* WC-type molybdenum mononitride (P$\bar{6}$m2, no. 187), +3% biaxial strain parallel to (0001): DFT (r2SCAN) density of states within about 0.2 eV of the Fermi energy 0.551 states/eV per atom, average Fermi velocity 6.092 10⁵ m/s
* Cu$_3$Ni$_2$ (I4/mmm, no. 139), uniaxially strained by +1% along [110]: DFT (PBEsol) total energy per atom referenced to zero strain 0.357 meV/atom, axial stress under uniaxial loading (tensile positive) 1.127 GPa
* Sc$_2$LaN$_3$ (P$\bar{3}$m1, no. 164): DFT (PBEsol) volume 13.2 Å³/atom
* BiInO$_3$ (bismuth indate) (R32, no. 155): DFT (LDA) computed direct band gap 1.662 eV
* Nb$_2$TaK$_3$O$_9$ (Cmmm, no. 65), uniaxially strained by +0.5% along [010]: DFT (PBEsol) computed E$_g$ 1.65 eV
* AlCoAg$_2$ (Fm$\bar{3}$m, no. 225): DFT (PBE) computed E$_g$ 0.00 eV
* BiTiLaKO$_6$ (F$\bar{4}$3m, no. 216): MACE-MPA-0 (machine-learned potential) volume 14.1 Å³/atom
* half-Heusler MnNiSb (F$\bar{4}$3m, no. 216), at 5 gigapascals: DFT (PBEsol) net magnetization 1.33 Bohr magnetons per atom; vs measured: MnNiSb (C1_b half-Heusler, F-43m) at ambient pressure: saturation moment per atom = 1.33 μB
* BaSb$_2$Te$_4$, atomically thin sheet: DFT (r2SCAN) nearest-neighbor distance averaged over all atoms 3.147 Å, thickness between the outermost atoms 11.68 Å, unit cell dimension a 4.457 Å, Sb-site bond length averaged over the 6 nearest neighbours 3.132 Å
* InBi (indium bismuthide) (Pmmn, no. 59), (001) in-plane biaxial strain of -3%, no out-of-plane cell relaxation: RPBE+D3 (remark: doubtful: it includes the strain energy of another functional's geometry) total energy per atom referenced to zero strain 60.12 meV/atom
* MoAg (R-3m): MACE-MPA-0 (machine-learned potential) C44 33.81 GPa, Voigt-Reuss-Hill Poisson ratio ν$_{VRH}$ 0.420, v$_L$ (polycrystal) 4.219 km s⁻¹, shear sound speed (polycrystalline) 1.564 km s⁻¹, Θ$_D$ (elastic) 207.8 K
* GaIn$_2$PAs$_2$ (Imm2, no. 44), +1.5% biaxial strain parallel to (100): MACE-MPA-0 (machine-learned potential) (remark: without LO-TO splitting) highest Γ-point phonon frequency 301 1/cm
* ordered Co$_2$Hf$_{0.5}$Zr$_{0.5}$Si$_2$ (Cmmm, no. 65), +3% [010] uniaxial strain, lateral dimensions fixed: DFT (PBE) density of states within about 0.2 eV of the Fermi energy 0.527 states/eV per atom, total energy per atom referenced to zero strain 11.48 meV/atom, axial stress under uniaxial loading (tensile positive) 9.066 GPa
* Au$_2$Mn (I4/mmm, no. 139), +1.5% biaxial strain parallel to (001): MACE-MPA-0 (machine-learned potential) volume 17.5 Å³/atom
* MgO (Pm-3n), -3% biaxial strain in the (001) plane: DFT (PBE) static dielectric constant 4.5; vs measured: unstrained MgO (Fm-3m): static permittivity = 9.8 (bulk)
* Ti$_2$ZnCoO$_6$ (P1, no. 1): PBE+U highest spin moment of any atom 2.720 Bohr magnetons
* Al$_2$Mn$_3$Ta$_3$ (R3m, no. 160): DFT (PBE) (remark: doubtful) volume 14.6 Å³/atom
* zinc-blende ScN (F-43m), at 4.5 GPa: DFT (PBE) (remark: without LO-TO splitting) highest Γ-point phonon frequency 508 1/cm; vs measured: ScN (Fm-3m): highest zone-centre phonon = 340.7 cm⁻¹ (film, spectroscopic ellipsometry)
* YFeO3 (P63/mmc), +1.5% biaxial strain in the (0001) plane: DFT (LDA) (remark: not the ground state) density of states within about 0.2 eV of the Fermi energy 0.750 states/eV per atom, DOS spin polarization near E$_F$ -65.75 %, highest spin moment of any atom 2.786 Bohr magnetons
* ordered GaAs$_{0.25}$Sb$_{0.75}$ (R3m, no. 160): DFT (PBEsol) E$_{form}$ -0.15 eV/atom
* CoMnB$_2$ (Pmn2$_1$, no. 31), +1% [100] uniaxial strain, lateral dimensions fixed: DFT (PBEsol) nearest-neighbor distance averaged over all atoms 1.965 Å, minimum first-shell coordination distance d$_{min}$ of Co 2.079 Å, maximum distance from Co to its first-shell neighbors 2.128 Å
* ZnP$_4$ (zinc tetraphosphide) (P4$_1$2$_1$2, no. 92): MACE-MPA-0 (machine-learned potential) volume 18.3 Å³/atom
* LaNbO4 (P-4m2): DFT (PBE) (remark: doubtful: it includes the strain energy of another functional's geometry) E$_{form}$ -2.72 eV/atom
* W$_3$ZrSi$_4$ (Pmm2, no. 25): DFT (PBEsol) volume 15.3 Å³/atom
* ordered In$_{0.5}$Ga$_{0.5}$Te (R3m, no. 160): r²SCAN+rVV10 frequency of the lowest Γ-point optical mode (negative values denote imaginary frequencies) 41.55 1/cm
* Sr2TiZrO6 (P4/mmm): DFT (PBEsol) E$_{form}$ -3.28 eV/atom
* L12 PdCu3 (Pm-3m): MEAM (force field) frequency of the lowest Γ-point optical mode (negative values denote imaginary frequencies) 124.8 1/cm
* In$_4$BaSi$_3$ (P4/mmm, no. 123), uniaxially strained by +2.4% along [100]: revTPSS density of states within about 0.2 eV of the Fermi energy 0.488 states/eV per atom
* Cd$_4$NaAs$_3$ (R$\bar{3}$m, no. 166): DFT (r2SCAN) computed E$_g$ 0.00 eV
* Al$_5$Mo (P6$_3$22, no. 182): DFT (r2SCAN) volume 15.1 Å³/atom; vs measured: volume = 15.43 Å³/atom (diffraction)
* SrBaPCl (P4/mmm, no. 123): DFT (PBEsol) (remark: without LO-TO splitting) highest Γ-point phonon frequency 193 1/cm
* ordered Si$_{0.25}$Ge$_{0.75}$ (P3m1, no. 156): DFT (PBEsol) volume 22.0 Å³/atom